Calculated properties

Calculations on AlIn$_2$N$_3$ in P3m1 with PBE yield a mean atomic volume of 14.1 Å³ per atom.

With r2SCAN, we obtain for CaGe$_2$ in I4/mmm a mean atomic volume of 25.1 Å³ per atom.

With MACE-MPA-0 (machine-learned potential), we obtain for VMoCSi in P3m1 a mean atomic volume of 12.0 Å³ per atom.

As measured, LiNbS2 (P63/mmc) has a volume of 15.49 Å³/atom (diffraction). With LDA, we obtain for 2H-LiNbS$_2$ in P6$_3$/mmc a mean atomic volume of 15.0 Å³ per atom.

In experiments on GePt (Pnma), the volume is 16.08 Å³/atom (diffraction). Calculations on GePt in P6$_3$/mmc with LDA yield a mean atomic volume of 16.8 Å³ per atom.

Calculations on BPbTi$_3$ in Pm-3m with PET-OMAD-S (machine-learned potential) yield a mean atomic volume of 16.1 Å³ per atom.

When Ge (Fd-3m) is measured, the volume is 22.63 Å³/atom (298 K, diffraction). With PET-MAD-S 1.6 (machine-learned potential), we obtain for Ge a mean atomic volume of 23.0 Å³ per atom.

With MACE-MPA-0 (machine-learned potential), we obtain for NbP$_2$Ta in P-6m2 a mean atomic volume of 15.5 Å³ per atom.

Calculations on LaRu$_2$Si$_2$ in I4/mmm with PBEsol yield a mean atomic volume of 17.4 Å³ per atom.

When unstrained Cu (Fm-3m) is measured, the volume is 11.50 Å³/atom (diffraction). With EAM (force field), we obtain for Cu in Fm-3m (+2% uniaxial strain along [111]) a mean atomic volume of 11.9 Å³ per atom.

In the lab, SZn (P63mc) shows a volume of 19.81 Å³/atom (4-layer polytype, diffraction). Calculations on 4H-SZn in P6$_3$mc (started as P63mc) with PBEsol yield a mean atomic volume of 19.2 Å³ per atom.

When Au (Fm-3m) at ambient pressure is measured, the volume is 16.88 Å³/atom (293 K, diffraction). With EAM (force field), we obtain for Au (at 1.5 GPa) a mean atomic volume of 16.8 Å³ per atom.

As measured, Ag3Sb (Pmm2) has a volume of 18.93 Å³/atom (diffraction). Calculations on dyscrasite (Ag$_3$Sb) in Pmm2 with PBEsol yield a mean atomic volume of 18.8 Å³ per atom.

Calculations on ScInN2 in P-4m2 with PBEsol yield a mean atomic volume of 14.8 Å³ per atom.

As measured, NTi2 (P42/mnm) has a volume of 12.37 Å³/atom (diffraction). Calculations on anti-rutile NTi$_2$ with r2SCAN+SOC yield a mean atomic volume of 12.3 Å³ per atom.

Calculations on CaMg$_2$N$_2$ in P-3m1 with MS2 yield a mean atomic volume of 13.0 Å³ per atom.